crystal & symmetry & case & functional & remark & result & expt. \\
\hline
monoclinic aluminum chloride (AlCl3) & C2/m, monoclinic & at 1 GPa & LDA & - & mean electron mass 1.21 electron masses & - \\
trigonal tellurium & - & - & PBEsol & doubtful & bulk modulus 39 GPa & bulk modulus = 23 GPa (measurement temperature between 1 and 300 K) \\
GeSiO$_4$ & #3 & under uniaxial strain of -0.5% in the [001] direction & r2SCAN & - & mean electron mass 0.51 electron masses & - \\
GaInO$_3$ & #155 & under uniaxial strain of +0.75% in the [0001] direction & PBEsol & - & mean electron mass 0.18 electron masses & - \\
GeSe (germanium selenide) & - & two-dimensional (2D) nanosheet, +1.5% in-plane biaxial strain & PBEsol & without LO-TO splitting & top optical phonon 242 cm⁻¹ & - \\
Cs$_3$CoBr$_5$ & #140 & spin-polarized, FM & rSCAN & - & largest spin moment on one atom 2.499 μB & - \\
GeSi$_3$O$_8$ & #156 & - & HSE06@PBE & - & theoretical band gap 6.7 eV & - \\
face-centered cubic silver & - & - & r2SCAN & - & volume 17 Å³ per atom & volume = 17.05 Å³/atom (293 K, diffraction) \\
MgCdSn$_2$O$_6$ & #146 & under uniaxial strain of +1% in the [1$\bar{1}$00] direction & PBEsol & - & mean transverse strain -0.333 % & - \\
BaSrTi$_2$O$_6$ (BST50) & #99 & under uniaxial strain of +0.8% in the [110] direction & PBEsol & - & lattice constant a 3.948 Å; lattice constant c 7.907 Å; density 5.613 g/cm³; mean distance to the nearest neighbour 2.091 Å; shortest distance from Sr to its first shell of neighbours 2.705 Å; mean transverse strain -0.228 % & - \\
TiAl (titanium aluminide) & #166 & - & r2SCAN & - & density of states within about 0.2 eV of the Fermi level 1.042 states/eV per atom & - \\
La$_2$GaAlO$_6$ & #148 & - & WC & - & theoretical smallest direct gap 4.338 eV & - \\
SnSi$_5$C$_6$ & #156 & -0.75% (10$\bar{1}$0) biaxial strain & PBEsol & - & volume 11 Å³ per atom & - \\
orthorhombic nickel germanide & - & - & LDA & - & density of states within about 0.2 eV of the Fermi level 0.266 states/eV per atom & - \\
YHf$_2$Zr & #187 & under an applied pressure of 1 GPa & LAK & - & volume 26 Å³ per atom & - \\
YCuAl & P-62m & - & LAK & - & density of states within about 0.2 eV of the Fermi level 0.463 states/eV per atom & - \\
WMo$_2$ & #164 & +1.2% (0001) biaxial strain & r2SCAN & without LO-TO splitting & top optical phonon 232 cm⁻¹ & - \\
HgGeSe$_2$ & #31 & under biaxial strain of +2.4% in the (001) plane, other dimensions fixed & SCAN & doubtful: it relaxed to a cell whose proportions differ from the given one's by over 8% & energy relative to the unstrained cell 4.394 meV/atom; mean in-plane stress, positive in tension 1.339 GPa & - \\
BiScO$_3$ (bismuth scandate) & #99 & under an applied pressure of 2 GPa & rev-vdW-DF2 & - & lattice constant a 3.829 Å; lattice constant c 4.830 Å; density 7.081 g/cm³; mean distance to the nearest neighbour 2.062 Å; mean distance from the Sc site to its 5 nearest neighbours 2.028 Å & - \\
K8GaNbO8 & C2/m & - & SevenNet-l3i5 (machine-learned potential) & - & lowest optical phonon at the zone centre (negative if imaginary) -180.0 cm⁻¹ & - \\
NiWMoAl & #216 & - & SevenNet-l3i5 (machine-learned potential) & - & lowest optical phonon at the zone centre (negative if imaginary) 69.70 cm⁻¹ & - \\
B4N3P & Cm & - & GFN1-xTB (tight binding) & - & bulk modulus 287 GPa & - \\
MoSSe & #187 & -0.75% (0001) biaxial strain & PBE+D3(BJ) & - & energy relative to the unstrained cell 1.831 meV/atom; mean in-plane stress, positive in tension -1.936 GPa & - \\
cubic perovskite CaFeO3 & Pm-3m & - & PW91 & - & density of states within about 0.2 eV of the Fermi level 0.208 states/eV per atom; spin polarisation near the Fermi level -29.67 %; largest spin moment on one atom 2.800 μB & CaFeO3 (Pnma): ordered moment = 3.5 μB (for Fe, the larger of two Fe moments, in a spiral model, at 15 K, by neutron diffraction, on a powder) \\